[r2SCAN] InTe in C2/m: volume = 38.1 Å³/atom; vs expt.: InTe (Fm-3m): volume 29.22 Å³/atom (diffraction)
[the RPA on formation and cohesion (on r²SCAN's orbitals)] ThRu intermetallic in Cmcm: RPA energy of formation ΔEf = -0.35 eV/atom; vs expt.: formation enthalpy -121.8 kJ/mol (orthorhombic, 298 K)
[r²SCAN+U+rVV10] LiCuO2 in C2/m: E_hull (compound itself excluded from the hull) = 36 meV per atom
[r2SCAN] ThCo3 intermetallic in Cmcm: max. atomic moment = 1.87 μB, magnetization = 0.74 T, absolute spin polarisation at the Fermi level = 37 %, energy of the lowest non-ferromagnetic order relative to the ferromagnetic state = 23 meV per magnetic atom
[r²SCAN+rVV10] lanthanum silver telluride (LaAgTe2) in P2_1/c: volume = 29.8 Å³/atom
[r²SCAN+rVV10] ordered MgBe3Te3.5Se0.5 in P-4m2: density = 4.64 g cm⁻³, E_hull (compound itself excluded from the hull) = 33 meV per atom, cohesive energy of the solid = 3.58 eV/atom
[r2SCAN] Cs2Rb6K6Si4Te3F24 in I-4m2: density = 3.24 g cm⁻³, E_hull (compound itself excluded from the hull) = 5 meV per atom, cohesive energy of the solid = 4.26 eV/atom
[r2SCAN] calcium iridate in P2_1/c: volume = 11.4 Å³/atom; vs expt.: CaIrO3 (Cmcm): volume 11.31 Å³/atom (293 K, diffraction)
[r2SCAN] ZrCuSn in P63/mmc, (0001) surface: E_vac − EF = 2.93 eV
[r2SCAN] L12 IrMn3(111) slab in Pm-3m (remark: on (111), O next to Mn, H to Ir): energy barrier for H2O dissociation from the molecularly adsorbed state (r²SCAN) = 0.44 eV, transition-state energy ETS for dissociative adsorption of H2O (r²SCAN) = -0.02 eV, E_ads(dissociated H2O, adjacent fragments, r2SCAN) = -1.83 eV
[r2SCAN] Ga9Ta6Ti24CsC18O6 in P-62m: density = 6.48 g cm⁻³, E_hull (compound itself excluded from the hull) = 45 meV per atom, cohesive energy of the solid = 6.52 eV/atom, density of states at the Fermi energy = 0.28 per eV per atom
[HSE06] Sc2Mg2SbN5 in P-1: calculated smallest valence-to-conduction band separation at the same k-point = 3.07 eV, calculated E_gap with SO coupling = 2.91 eV
[r2SCAN] Li4SrSi2S2 in P-3m1, (0001) surface: surface energy γ = 0.36 J/m²
[r²SCAN+rVV10] tin telluride (Sn3Te4) in R-3m: lowest energy change on exchanging the positions of two dissimilar atoms = 1.15 eV
[r²SCAN+U] FeY2SbO7 in Imma: density = 5.79 g cm⁻³, E_hull (compound itself excluded from the hull) = -2 meV per atom; vs expt.: FeY2SbO7 (pyrochlore, Fd-3m): density 5.811 g/cm³ (powder, calculated from X-ray cell)
[r2SCAN] sodium palladium fluoride (NaPdF3) in Pnma: volume = 14.6 Å³/atom